{"formula": "B4C4Li3Na", "sg": "#187", "xc": "GAM", "average DOS within approximately ±0.4 eV of the Fermi level [states/eV per atom]": 0.045, "isotropic shear modulus μ (Hill approximation) [GPa]": 109.0, "Hill Young's modulus E_H [GPa]": 261.0, "elastic stiffness constant C11 [GPa]": 589.9, "elastic stiffness constant C12 [GPa]": 76.45, "elastic stiffness constant C13 [GPa]": -8.81}
{"formula": "NbS2Se6W3", "sg": "#44", "case": "neutral V(Se) (site 1 of 3), 24-atom cell", "xc": "HSE06+D3(BJ)", "average DOS within approximately ±0.4 eV of the Fermi level [states/eV per atom]": 0.131}
{"formula": "Ti3IrRh2", "sg": "P4/mmm", "case": "(110) surface, 8.2 Å film", "xc": "r2SCAN+D3(BJ)", "average DOS within approximately ±0.2 eV of the Fermi level [states/eV per atom]": 0.723}
{"formula": "Bi2Li3Sc", "sg": "#12", "xc": "DFT-r2SCAN", "remark": "doubtful: the average over energy may be far from the value at the Fermi level itself, and can even change the other way", "average DOS within approximately ±0.4 eV of the Fermi level [states/eV per atom]": 0.200}
{"formula": "Pb4SnSe2Te3", "sg": "Cm", "case": "(010) surface, 4.4 Å film", "xc": "DFT-PBEsol", "valence band maximum below the vacuum level [eV]": 4.68}
{"formula": "As2NRu2Sr2", "sg": "#12", "case": "Sb(As), 1 in 8", "xc": "TM", "remark": "doubtful: it includes the strain energy of another functional's geometry", "energy of substitution [eV]": 0.64}
{"formula": "LiMgPdSn", "sg": "F-43m", "case": "(110) surface, 6.8 Å film", "xc": "DFT-PBEsol", "average DOS within approximately ±0.2 eV of the Fermi level [states/eV per atom]": 0.400}
{"formula": "Mo3ReS6Se2", "sg": "#25", "case": "neutral V(Mo) (next to 2 S and 4 Se), 24-atom cell", "xc": "vdW-DF", "average DOS within approximately ±0.4 eV of the Fermi level [states/eV per atom]": 0.583}
{"formula": "CoMoRhTa", "sg": "#69", "xc": "DFT-r2SCAN", "heat of formation [eV atom⁻¹]": -0.12}
{"formula": "Ge2NpRh2(100) slab", "sg": "#139", "case": "4.0 Å film", "xc": "DFT-PBEsol", "mean distance to the closest neighbouring atom [Å]": 2.519, "distance between the top and bottom atomic planes of the slab [Å]": 3.212, "separation of the closest pair of atoms [Å]": 2.463}
{"formula": "calcium tungstate", "sg": "#141", "xc": "DFT-HSE06", "heat of formation [eV atom⁻¹]": -2.63, "measured": "CaWO4 (scheelite, I41/a): formation enthalpy = -1624.2 kJ/mol (298 K)"}
{"formula": "Ge2MnSc2", "sg": "#127", "xc": "DFT-PBEsol", "remark": "not the ground state; without LO-TO splitting", "highest-frequency Γ mode without LO–TO splitting [cm^-1]": 297}
{"formula": "Al2SeSi", "sg": "#122", "xc": "r2SCAN-L", "heat of formation [eV atom⁻¹]": -0.37}
{"formula": "AuO(001) slab", "sg": "#15", "case": "10.2 Å film", "xc": "DFT-HSE06", "vacuum work function [eV]": 5.99}
{"formula": "UFeSi", "sg": "Pnma", "xc": "DFT-PBEsol", "length of lattice vector a [Å]": 7.222, "b [Å]": 3.835, "unit cell dimension c [Å]": 6.395, "measured": "a = 6.996, b = 4.06, c = 6.856 Å (diffraction, on the paper's own axes)"}
{"formula": "FeIr2Mg", "sg": "#225", "xc": "DFT-PBEsol", "incompressibility [GPa]": 215}
{"formula": "strontium orthostannate", "sg": "#138", "case": "Na(Sn), 1 in 4", "xc": "MACE-MPA-0 (machine-learned potential)", "energy of substitution [eV]": 6.01}
{"formula": "Al3Np", "sg": "#221", "case": "neutral V(Al), 32-atom cell", "xc": "DFT-PBEsol", "remark": "not the ground state", "average DOS within approximately ±0.4 eV of the Fermi level [states/eV per atom]": 1.725, "degree of spin polarisation around E_F [%]": 66.09, "net spin magnetic moment per cell [Bohr magnetons]": 32.06, "highest spin magnetic moment among all atomic sites [Bohr magnetons]": 3.429}
{"formula": "AgBaScSe3", "sg": "#11", "xc": "SCAN+rVV10", "remark": "doubtful: it includes the strain energy of another functional's geometry", "heat of formation [eV atom⁻¹]": -1.65}
{"formula": "InSn2Y2(100) slab", "sg": "#127", "case": "11.6 Å film", "xc": "DFT (LDA)", "vacuum work function [eV]": 3.59}
{"formula": "Au13Cu3", "sg": "#38", "case": "Hg(Au) (site 4 of 7), 1 in 26", "xc": "DFT-PBEsol", "energy of substitution [eV]": 0.06}
{"formula": "Y2Te3", "sg": "Fddd", "xc": "AM05", "remark": "doubtful: it includes the strain energy of another functional's geometry", "heat of formation [eV atom⁻¹]": -1.45}
{"formula": "Au6Ba2InTl5", "sg": "#6", "xc": "DFT-r2SCAN", "average DOS within approximately ±0.4 eV of the Fermi level [states/eV per atom]": 0.379, "mixing enthalpy with respect to Pmmn BaAu3In3 and Pmmn BaAu3Tl3 [meV/atom]": 0.813}
{"formula": "BaIn2IrPd(100) slab", "sg": "#129", "case": "7.0 Å film", "xc": "DFT-HSE06", "theoretical energy band gap [eV]": 0.00}